NbSBr2 (space group C2) by rev-vdW-DF2 (remark: doubtful) → reciprocal of the direction-averaged inverse hole effective mass 7.228 m_0
InGa7Se7S (space group P3m1), +1% biaxial strain in the (0001) plane by r²SCAN+D3(BJ) → reciprocal of the direction-averaged inverse hole effective mass 0.310 m_0, strain energy 1.736 meV per atom, ⟨σ_∥⟩ (tension positive) 1.224 GPa
Li8SnGeO8 (space group Amm2), +3% shear strain between [010] and [001] by DFT-r2SCAN → reciprocal of the direction-averaged inverse hole effective mass 1.582 m_0, median ħω of optical transitions 10.26 eV, strain energy 1.246 meV per atom, tangential stress 1.318 GPa
CBr4N2S3 (space group Pna21), at 3 GPa by r²SCAN+D3(BJ) → reciprocal of the direction-averaged inverse hole effective mass 2.112 m_0
C8H6S2 (space group P21/c) by HLE17 → reciprocal of the direction-averaged inverse hole effective mass 7.196 m_0
KTl2TaSe4 (space group I-42m) by DFT-PBEsol → reciprocal of the direction-averaged inverse hole effective mass 0.508 m_0, Hill shear modulus 5.59 GPa, E_VRH 15.43 GPa, C11 53.67 GPa, C12 9.84 GPa
Ga2AlN3 (space group Cm) by DFT-PBEsol → reciprocal of the direction-averaged inverse hole effective mass 0.519 m_0
perovskite potassium zinc fluoride (space group Pm-3m), +1.2% biaxial strain in the (110) plane by DFT-PBEsol (remark: doubtful) → reciprocal of the direction-averaged inverse hole effective mass 1.133 m_0
8H-ZnS (space group P63mc), -2.4% biaxial strain in the (11-20) plane by DFT-r2SCAN → reciprocal of the direction-averaged inverse hole effective mass 0.446 m_0, strain energy 10.11 meV per atom, ⟨σ_∥⟩ (tension positive) -3.291 GPa; vs lab value: unstrained ZnS (phase not stated): hole mass 0.57 m_e (average weighted mass)
litharge (lead(II) oxide), +2% uniaxial strain along [100], other dimensions held by DFT (LDA) (remark: doubtful) → reciprocal of the direction-averaged inverse hole effective mass 2.020 m_0
Cs2CuBrCl6 (space group I4/mmm), +4.5% shear strain between [001] and [100] by DFT-r2SCAN (remark: doubtful) → reciprocal of the direction-averaged inverse hole effective mass 0.698 m_0
LaAsO4 (lanthanum arsenate) (space group I4_1/amd) by EV93 (remark: doubtful) → reciprocal of the direction-averaged inverse hole effective mass 1.880 m_0
Cs4Ag2PBi (space group Amm2) by r²SCAN+rVV10 → reciprocal of the direction-averaged inverse hole effective mass 1.186 m_0, median ħω of optical transitions 3.360 eV
BaIn2O4 (space group R-3m), +1.8% shear strain between [1-100] and [11-20] by r²SCAN+D3(BJ) (remark: doubtful) → reciprocal of the direction-averaged inverse hole effective mass 2.668 m_0
chalcopyrite copper gallium telluride (space group I-42d), -1.5% uniaxial strain along [100] by DFT-r2SCAN → reciprocal of the direction-averaged inverse hole effective mass 0.169 m_0, strain energy 0.936 meV per atom, uniaxial stress (tension positive) -0.723 GPa; vs lab value: CuGaTe2 (I-42d): hole mass 0.65 m_e (powder, doped, 300 K, density-of-states mass from measured Seebeck and Hall data)
Cu2GaAlS2Se2 (space group C2) by mBEEF → reciprocal of the direction-averaged inverse hole effective mass 0.576 m_0
monoclinic zirconia, +2.25% shear strain between [100] and [010] by mBJ (remark: doubtful) → reciprocal of the direction-averaged inverse hole effective mass 2.683 m_0
SrMg2Sb2O8 (space group R-3), +0.75% biaxial strain in the (0001) plane by DFT-r2SCAN → reciprocal of the direction-averaged inverse hole effective mass 2.730 m_0, strain energy 0.776 meV per atom, ⟨σ_∥⟩ (tension positive) 1.403 GPa
K2PdO2 (space group Cmc21) by DFT-PBEsol → reciprocal of the direction-averaged inverse hole effective mass 2.418 m_0, median ħω of optical transitions 5.434 eV
PdHgF6 (space group R-3) by DFT-PBEsol (remark: doubtful) → reciprocal of the direction-averaged inverse hole effective mass 3.058 m_0
KAu2P (space group I-42d), +1.5% biaxial strain in the (001) plane by DFT-PBEsol → reciprocal of the direction-averaged inverse hole effective mass 0.225 m_0, strain energy 0.968 meV per atom, ⟨σ_∥⟩ (tension positive) 0.355 GPa
La2AgAuO4 (space group P-1), -1% uniaxial strain along [010] by DFT-HSE06 (remark: doubtful) → reciprocal of the direction-averaged inverse hole effective mass 0.866 m_0
Mg5CdS2Se4 (space group P1) by DFT (LDA) → reciprocal of the direction-averaged inverse hole effective mass 0.494 m_0
CsRb3Na2Li2Te4 (space group Fmm2) by DFT-PBEsol → reciprocal of the direction-averaged inverse hole effective mass 0.843 m_0